First-principles data

[rev-vdW-DF2] SiC (carborundum) in #187: volume = 14 Å³/atom [experiment: SiC (R3m): volume = 10.34 Å³/atom (diffraction)]